C22H8NiO6S12 (P21/c): calculated and measured properties

Volume
- calculated, MACE-MPA-0+D3(BJ) (machine-learned potential): 14.93 Å³/atom
- calculated, r²SCAN+D3(BJ): 14.03 Å³/atom
- calculated, rVV10: 14.1 Å³/atom
- calculated, LDA: 12.93 Å³/atom
- lab: 14.38 Å³/atom (290 K, diffraction)